{"compound": "IrRhAl2 intermetallic", "space_group": "P4/mmm", "method": "PBE", "formation enthalpy [eV/atom]": -1.0}
{"compound": "half-Heusler HfNiSi", "method": "r2SCAN", "formation enthalpy [eV/atom]": -0.9}
{"compound": "titanium nitride TiN", "method": "PBE", "formation enthalpy [eV/atom]": -1.7, "expt.": "formation enthalpy = -338.1 kJ/mol (298 K)"}
{"compound": "Ge2C", "space_group": "I4_1/amd", "method": "LDA", "formation enthalpy [eV/atom]": 0.6}
{"compound": "strontium aluminum silicide SrAlSi", "space_group": "P-6m2", "method": "PET-OMAD-S (machine-learned potential)", "formation enthalpy [eV/atom]": -0.4}
{"compound": "RbSnAs", "space_group": "P63mc", "method": "LDA", "formation enthalpy [eV/atom]": -0.4}
{"compound": "Heusler ScNi2Sn", "space_group": "Fm-3m", "method": "r2SCAN", "formation enthalpy [eV/atom]": -0.6}
{"compound": "KO3Br", "space_group": "R3m", "method": "PBE+D3", "formation enthalpy [eV/atom]": -0.7, "expt.": "formation enthalpy = -360.2 kJ/mol (298 K)"}
{"compound": "copper aluminum rhodium oxide Cu3AlRh2O6", "space_group": "C2/m", "method": "LDA", "formation enthalpy [eV/atom]": -1.3}
{"compound": "rhombohedral LaOF", "space_group": "R-3m", "method": "MS2", "remark": "doubtful: it includes the strain energy of another functional's geometry", "formation enthalpy [eV/atom]": -4.0, "expt.": "formation enthalpy = -1211 kJ/mol, or -4.184 eV/atom (powder, 298 K, oxide melt drop solution calorimetry)"}
{"compound": "NaAsCO", "space_group": "R3m", "method": "WC", "remark": "doubtful: it includes the strain energy of another functional's geometry", "formation enthalpy [eV/atom]": -0.4}
{"compound": "MoAg", "space_group": "Pmma", "method": "PBE", "formation enthalpy [eV/atom]": 0.5}